crystal	symmetry	system	theory	remark	result	observed
cubic LiBF4	P-43m, cubic	-	GGA-PBE	-	volume 10.4 Å³ per atom	LiBF4 (P3121): volume 12.67 Å³/atom (200 K, diffraction)
monoclinic sodium thallium zirconium selenide (NaTlZr2Se5)	P21/m, monoclinic	spin polarisation off	r2SCAN+rVV10	-	density 5.45 g/cm³; cohesive energy 4.56 eV/atom	-
tetragonal actinium bismuth antimonide (Ac3Bi2Sb)	P4/nmm, tetragonal	-	r²SCAN	-	volume 40.5 Å³ per atom	-
hexagonal intermetallic Sr2Cu3Au	P6/mmm, hexagonal	-	r²SCAN	-	formation energy -0.26 eV per atom	-
cubic cobalt niobium nitride (Co3NbN4)	P-43m, cubic	double counting: fixed, kelvin: 600	PBEsol+DMFT at 600 K with a fixed double counting	-	magnetic ions' share of the states at the poorer edge of the gap by DMFT, taken as 0 if there is no gap or a wide band sets it 0.0 %; mean lasting moment of the Co atoms by DMFT 1.0 μB	-
FeP4	C2221	-	GGA-PBE	-	magnetic moment 0.00 μB per atom	-
RbNaSi2H6	Cm	-	r²SCAN	-	formation energy -0.14 eV per atom	-
NaCu3HfSe4	P-43m	-	r²SCAN	-	density 5.56 g/cm³; energy above competing phases 85 meV/atom; cohesive energy 4.04 eV/atom	-
tetragonal SiP2	P-42m, tetragonal	-	r2SCAN+rVV10	-	density 2.74 g/cm³; energy above competing phases 135 meV/atom; cohesive energy 4.01 eV/atom; states at Fermi level 0.22 per eV per atom	-
delafossite CuFeO2	R-3m, rhombohedral	-	PBE+U	-	largest atomic moment 3.89 μB; magnetisation 0.00 T; lead of parallel spins over the best other order -42 meV per magnetic atom	ordered moment 4.4 μB (delafosite, for Fe), saturation moment per atom 1.25 μB (delafossite, rhombohedral, powder, in a saturating field, 8 K, pulsed-field magnetization)
cubic intermetallic GdY3Au4	Im-3m, cubic	-	r²SCAN	-	density 10.84 g/cm³; energy above competing phases 39 meV/atom; cohesive energy 4.66 eV/atom; states at Fermi level 0.55 per eV per atom	-
AgF3	P6122	-	r2SCANh	-	formation energy -1.11 eV per atom	-
monoclinic Ag(OH)F	Cc, monoclinic	-	r²SCAN	-	largest atomic moment 0.29 μB; magnetisation 0.00 T; lead of parallel spins over the best other order -17 meV per magnetic atom	-
orthorhombic SnIBr	Pnma, orthorhombic	-	HSE	-	calculated band gap 2.95 eV	-
Ca4MgSe3F4	R-3m	-	r²SCAN	-	volume 18.7 Å³ per atom	-
molybdomenite (PbSeO3)	-	-	GGA-PBE	-	magnetic moment 0.00 μB per atom	-
orthorhombic intermetallic Yb2Al3Sn3	Immm, orthorhombic	-	r²SCAN	-	calculated band gap 0.00 eV	-
monoclinic potassium copper manganese oxide (KCuMn2O6)	C2/m, monoclinic	element: Cu	PBEsol+U+V	-	mean U by linear response 8.72 eV; mean V to the ligands by linear response 1.12 eV; d share of the valence-band top by PBEsol+U+V 8 %	-
rhombohedral cesium lithium indium fluoride (Cs2LiInF6)	R-3m, rhombohedral	-	r²SCAN	-	density 4.93 g/cm³; energy above competing phases 11 meV/atom; cohesive energy 4.07 eV/atom	-
CsRbSe	P4/nmm	-	HSE	-	calculated band gap 2.70 eV	-
GaAsO4	C2221	-	r²SCAN	-	density 3.90 g/cm³; energy above competing phases 13 meV/atom	GaAsO4 (hexagonal, P3121): density 4.2 g/cm³ (calculated from X-ray cell)
Mn2Pd	I4/mmm	-	GGA-PBE	-	density 8.41 g/cm³; energy above competing phases 129 meV/atom; cohesive energy 3.91 eV/atom; states at Fermi level 0.93 per eV per atom	-
Ba2TiReO6	P4/mmm	-	r2SCANh	-	magnetic moment 0.00 μB per atom	-
tetragonal intermetallic SmMgSn	P4/nmm, tetragonal	-	r²SCAN	4f moments left out	magnetic moment 0.26 μB per atom	-